## antifluorite Rb2S
PBE+D4 results
cell volume per atom: 39.1 Å3/atom
expt.: volume 37.31 Å³/atom (diffraction)

## zinc-blende CdTe, (001) plane strained biaxially by +0.5%
PET-MAD-S 1.6+D3(BJ) (machine-learned potential) results
E_strain: 0.133 meV per atom
mean biaxial stress (tension positive): 0.130 GPa